Simulation summary

crystal, space group, case, method, result, observed
matlockite-type SrFCl, #129, -, GGA-PBEsol, Hill shear modulus 26.78 GPa; Young's modulus (Voigt–Reuss–Hill average) 69.11 GPa; elastic constant C11 93.31 GPa; elastic constant C12 29.15 GPa; elastic constant C13 42.56 GPa, "C11 = 93.8 GPa (ultrasonic and Brillouin scattering), C12 = 29.6 GPa (ultrasonic and Brillouin scattering)"
Ge5Si, P3m1, +1.5% biaxial strain in the (11-20) plane, GGA-PBEsol, min. optical phonon freq. at Γ (imag. as negative) 56.17 cm-1, -
trigonal CaGaSiH, #156, -, GGA-PBEsol, average volume per atom 16.5 A^3/atom, volume = 17.26 Å³/atom (diffraction)
Li3Sb, Fm-3m, -, GGA-PBEsol, min. optical phonon freq. at Γ (imag. as negative) 179.2 cm-1, -
V, Im-3m, +1% biaxial strain in the (001) plane, GGA-PBEsol, "ρλ figure of merit for basal-plane transport 3.442 10⁻¹⁶ Ω m²; product of resistivity and electron mean free path along the c direction 3.318 10⁻¹⁶ Ω m²; E_strain 1.795 meV/atom; average in-plane normal stress (+ tensile, − compressive) 2.443 GPa", -
cubic Cr3Sn, #223, -, GGA-PBEsol, VRH Poisson's ratio 0.306; longitudinal wave speed cL in a polycrystal 6.355 km/s; isotropic aggregate VS 3.361 km/s; Debye temperature (elastic) 472.8 K, -
gamma titanium monoaluminide, -, uniaxially strained by +2% along [110], GGA-PBEsol, average volume per atom 15.9 A^3/atom, -
chalcopyrite-type LiPN2, -, -, GW (G0W0 from PBEsol), calculated energy gap 5.35 eV, -
cubic NaIn, #227, -, r²SCAN, intrinsic resistivity at 300 K 28.4 uOhm cm, -
CdZnS2, P-4m2, at 2 GPa, GGA-PBEsol, volume change -2.666 %, -
NiAs-type ScTe, P63/mmc, -1.2% uniaxial strain along [0001], r²SCAN, average volume per atom 25.7 A^3/atom, -
antifluorite dipotassium monosulfide, -, -, GGA-PBEsol, Hill shear modulus 10.14 GPa; Young's modulus (Voigt–Reuss–Hill average) 26.16 GPa; elastic constant C11 36.74 GPa; elastic constant C12 12.69 GPa; elastic constant C44 9.05 GPa, -
CoSbS, P213, -, PET-OMAD-S (machine-learned potential), Hill shear modulus 86.64 GPa; Young's modulus (Voigt–Reuss–Hill average) 211.8 GPa; elastic constant C11 265.8 GPa; elastic constant C12 57.84 GPa; elastic constant C44 76.69 GPa; VRH Poisson's ratio 0.222, -
tetragonal Rh2CuAl, #123, -, PET-OMAD-S (machine-learned potential), formation energy per atom -0.52 eV/atom, -
B2 ZrRu, -, -, GGA-PBEsol, bulk modulus B 199 GPa, -
tetragonal B3N2As, #119, -, GGA-PBEsol, lattice constant a 2.832 angstrom; cell length c 12.14 angstrom; theoretical density 4.616 g/cm^3; mean nearest-neighbour distance 1.699 angstrom, -
cubic nickel diphosphide, #205, -, PET-OMAD-S (machine-learned potential), bulk modulus B 165 GPa, -
tetragonal TaSiC2, #115, -, SevenNet-0 (machine-learned potential), elastic constant C44 58.04 GPa; VRH Poisson's ratio 0.352; longitudinal wave speed cL in a polycrystal 5.300 km/s; isotropic aggregate VS 2.532 km/s; Debye temperature (elastic) 367.4 K, -
Sn3Si5, P-43m, -, PET-OMAD-S (machine-learned potential), "Hill shear modulus 31.07 GPa; Young's modulus (Voigt–Reuss–Hill average) 80.25 GPa; Γ-point frequency of the computational cell's topmost phonon branch 418.1 cm-1; mixing energy relative to Sn and Si in the Fd-3m structure 131.4 meV/atom; VRH Poisson's ratio 0.291; theoretical Vickers hardness (Hv, empirical model) 4.692 GPa", -
cubic copper, #225, "biaxial ε∥ = -0.8%, (001) plane", GGA-PBEsol, "DOS near EF (about ±0.2 eV) 0.298 states/eV per atom; average electron speed at the Fermi level 10.86 10⁵ m/s; free-carrier plasma energy averaged over all directions 9.117 eV; ħω_p,ab 9.113 eV; ωp ∥ c 9.124 eV; product of resistivity and electron mean free path, averaged over directions 6.480 10⁻¹⁶ Ω m²", "unstrained Cu (Fm-3m): plasma energy = 8.8 eV (Drude fit to optical data), plasma energy = 8.8 eV (by fitting optical data), plasma energy = 9 eV (approximate, Drude plasma energy)"
tetragonal NaAlGe, #129, -, GGA-PBEsol, average volume per atom 21.1 A^3/atom, volume = 21.46 Å³/atom (diffraction)
hcp lutecium, -, at a pressure of 0.5 GPa, GGA-PBEsol, average volume per atom 27.3 A^3/atom, Lu (P63/mmc) at ambient pressure: volume = 29.50 Å³/atom (diffraction)
ZB indium monophosphide, -, uniaxially strained by +1.2% along [111], GGA-PBE, mh* (harmonic average over directions) 0.086 m₀; E_strain 1.188 meV/atom; uniaxial tensile stress (negative in compression) 1.205 GPa, "unstrained InP (sphalerite, F-43m): hole mass = 0.4 m_e"
cubic Mo3Ni, #221, -, LDA, bulk modulus B 279 GPa, -